First-principles data

Y2TaReN6 (space group Pmn21) was studied in r2SCAN, where its enthalpy of formation equals -1.1 eV atom⁻¹.

Measurements on CaMn2O4 (Pbcm) find a volume of 10.91 Å³/atom (300 K, diffraction). Within r2SCAN+rVV10, orthorhombic CaMn2O4 (space group No. 63) is found to have a volume per atom of 10 Å3/atom.

orthorhombic tin(II) bromide (SnBr2) (space group No. 20) was studied in r2SCAN+rVV10, where its total magnetic moment per atom equals 0.0 μB per atom.

Zr5In3B (space group P63/mcm) was studied in PBEsol, where its total magnetic moment per atom equals 0.0 μB per atom.

Within r2SCAN, tetragonal Ce3PaSc2 (space group No. 141) (non-spin-polarized) is found to have a theoretical density of 8.00 g cm⁻³, an atomization energy per atom of 4.26 eV atom⁻¹ and a total DOS at the Fermi energy of 2.906 per eV per atom.

orthorhombic In2CrTe3S (space group No. 59) was studied in r2SCAN, where its theoretical density equals 4.98 g cm⁻³, its E_compound − E_competing phases equals 135 meV per atom, its atomization energy per atom equals 3.05 eV atom⁻¹ and its total DOS at the Fermi energy equals 0.02 per eV per atom.

Within PBE, Y2Cu3Be14 (space group R3m) is found to have a calculated bandgap energy of 0.0 eV.

Within HSE06, Cs2CaCl4 (space group I4/mmm) is found to have a calculated bandgap energy of 6.4 eV.

hexagonal LiCuSi (space group No. 194) was studied in r2SCAN, where its theoretical density equals 4.25 g cm⁻³, its E_compound − E_competing phases equals 67 meV per atom, its atomization energy per atom equals 3.53 eV atom⁻¹ and its total DOS at the Fermi energy equals 0.24 per eV per atom.

cubic Mn3Al2B3O12 (space group No. 230) was studied in HSE06, where its bandgap calculated with the HSE06 hybrid functional equals 1.76 eV.

Within r2SCAN, orthorhombic ZrIrP (space group No. 44) is found to have a volume per atom of 16 Å3/atom.

NiMnF4 (space group Cmmm) was studied in HSE06, where its calculated bandgap energy equals 4.5 eV.

Within HSE06, monoclinic HfZrI4 (space group No. 6) is found to have a calculated bandgap energy of 0.9 eV.

Within PBE, orthorhombic Cs3AgTe (space group No. 36) is found to have an enthalpy of formation of -0.5 eV atom⁻¹.

hexagonal beryllium diboride (BeB2) (space group No. 194) was studied in r2SCAN+rVV10, where its total magnetic moment per atom equals 0.0 μB per atom.

tetragonal Co5Be2P (space group No. 139) was studied in r2SCAN, where its enthalpy of formation equals -0.2 eV atom⁻¹.

tetragonal Bi3O3SCl (space group No. 129) was studied in r2SCAN+rVV10, where its calculated bandgap energy equals 1.3 eV.

hexagonal Li3Pd2Tl (space group No. 189) was studied in r2SCAN, where its enthalpy of formation equals -0.3 eV atom⁻¹.

Within r2SCAN+U+rVV10, tetragonal CrMoBr6 (space group No. 84) is found to have a current spin polarization along the optimal direction of 0.0 %, a maximal altermagnetic spin-splitting energy of 0.00 eV, an average AM spin splitting of 0.000 eV and an energy of the lowest non-altermagnetic order relative to the lowest altermagnetic order of -0.6 meV per magnetic atom.

rhombohedral Sr3SnSe4 (space group No. 160) (gap: HSE06, wavelength: 589, thickness: 500) was studied in r2SCAN+rVV10 with independent particles and HSE06's gap, at long wavelengths, where its static refractive index in the independent-particle approximation equals 2.70 and its independent-particle birefringence Δn in the long-wavelength limit equals 0.016.

RbPbCl3 (space group Cmcm) was studied in r2SCAN+rVV10, where its enthalpy of formation equals -1.8 eV atom⁻¹.

MnNbBr6 (space group P-31m) was studied in r2SCAN+U+rVV10, where its enthalpy of formation equals -1.1 eV atom⁻¹.

Li2CO3 (space group P63/mcm) was studied in HSE06, where its total magnetic moment per atom equals 0.0 μB per atom.

Within r2SCAN+rVV10, monoclinic Ti2WO7 (space group No. 11) is found to have a total magnetic moment per atom of 0.0 μB per atom.